DFT results

Task: estimate the AM05 result for zinc-blende SeZn (at p = 2 GPa).
Answer: calculated smallest direct gap 1.432 eV
Measurements on SeZn (F-43m) at ambient pressure find a band gap of 2.7 eV (bulk).

Task: estimate the r²SCAN result for LiBPbO4 in I-4.
Answer: calculated smallest direct gap 2.075 eV

Task: estimate the HSEsol result for BeTe in F-43m.
Answer: calculated smallest direct gap 4.466 eV
In the lab, it shows a smallest direct gap of 4.1 eV (298 K).

Task: estimate the BLYP+D3 result for tetragonal Al2AsGaSb2 in I-4m2.
Answer: calculated smallest direct gap 0.318 eV

Q: What does PBEsol give for zinc-blende BeSe in F-43m (-2.4% strain applied along the [110] axis)?
A: The calculated smallest direct gap is 4.165 eV.
In experiments on unstrained BeSe (zincblende, F-43m), the smallest direct gap is 5.5 eV (direct gap at zone centre).

Q: What does HSE03 give for rutile GeO2 in P42/mnm?
A: The calculated smallest direct gap is 3.311 eV.
In experiments on it, the band gap is 4.68 eV (rutile, 10 K, optical absorption).

Q: What does HSE06@PBE give for GaAlO3 in R3m?
A: The calculated smallest direct gap is 3.645 eV.
Experiment gives GaAlO3 (alloy, R-3c) a band gap of 6.45 eV (film, XPS energy-loss onset).

Task: estimate the GW (G₀W₀@PBE) result for Ca2Si in Fm-3m.
Answer: calculated smallest direct gap 1.133 eV
In the lab, Ca2Si (Pnma) shows a band gap of 0.9 eV (298 K).

Q: What does HSE03 give for antifluorite Rb2S (at p = 6 GPa)?
A: The calculated smallest direct gap is 3.905 eV.

Task: estimate the GW (G₀W₀@PBE) result for tetragonal AlAs2Ga2P in I-4m2.
Answer: calculated smallest direct gap 2.096 eV

Task: estimate the PBEsol result for cubic SZn (at p = 1.5 GPa).
Answer: calculated smallest direct gap 2.166 eV
Experiment gives SZn (zincblende, F-43m) at ambient pressure a band gap of 3.8 eV (direct).

Task: estimate the GW (G₀W₀@PBE) result for B1 ClCs.
Answer: calculated smallest direct gap 7.599 eV
Experiment gives ClCs (ClCs type, Pm-3m) a band gap of 8.3 eV (mostly low-temperature values).

Task: estimate the GW (G₀W₀@LDA) result for zinc-blende AlP in F-43m.
Answer: calculated smallest direct gap 3.981 eV
Experimentally, AlP (F-43m) has a smallest direct gap of 3.62 eV (experimental value from Madelung's handbook).

Task: estimate the GW (G₀W₀@PBE) result for InAlN2 in P3m1 (+1.6% biaxial strain in the (0001) plane).
Answer: calculated smallest direct gap 1.903 eV
Measurements on Al0.5In0.5N (alloy, wurtzite, P63mc) find an optical gap of 2.56 eV (film, sputtered on sapphire, degenerate n-type 10^20-10^21 cm-3, Burstein-Moss shifted).

Task: estimate the PBE0@PBE result for rhombohedral InNaO2 in R-3m (+1% [0001] uniaxial strain, lateral dimensions fixed).
Answer: calculated smallest direct gap 4.224 eV
As measured, InNaO2 (R-3m) has an optical gap of 3.85 eV (from a Tauc plot, at an unstated temperature, by diffuse reflectance, on a powder).

Task: estimate the LDA result for zinc-blende CdTe in F-43m (+2.25% equibiaxial strain in (111), other strain components zero).
Answer: calculated smallest direct gap 0.433 eV
In the lab, unstrained CdTe (F-43m) shows a band gap of 1.56 eV (bulk).

Q: What does RPBE give for tetragonal Al2AsGaP2 in I-4m2?
A: The calculated smallest direct gap is 1.795 eV.

Q: What does HSE03 give for Nowotny–Juza LiNZn (at p = 15 GPa)?
A: The calculated smallest direct gap is 2.279 eV.
Experimentally, LiNZn (F-43m) at ambient pressure has a band gap of 1.91 eV (at an unstated temperature).

Q: What does HSE06@PBE give for rock-salt ClNa in Fm-3m (-0.8% strain applied along the [110] axis)?
A: The calculated smallest direct gap is 6.484 eV.
Measurements on unstrained ClNa (rock salt, Fm-3m) find a band gap of 8.75 eV (mostly low-temperature values).

Task: estimate the PBEsol result for trigonal ordered Sc0.5Ga0.5N in P3m1.
Answer: calculated smallest direct gap 2.405 eV

Q: What does GW (G₀W₀@PBE) give for trigonal Al2N3Sc in P3m1 (lattice parameters set to GaAl2N3 values)?
A: The calculated smallest direct gap is 4.149 eV.

Task: estimate the PBE0@PBE result for tetragonal GaIn2P3 in I-4m2 (lattice parameters set to In2AlP3 values).
Answer: calculated smallest direct gap 2.275 eV

Task: estimate the TASK result for cubic AuCs in Pm-3m (+1.2% isotropic strain within the (110) plane).
Answer: calculated smallest direct gap 2.699 eV

Q: What does LDA give for sinoite (N2OSi2)?
A: The calculated smallest direct gap is 5.006 eV.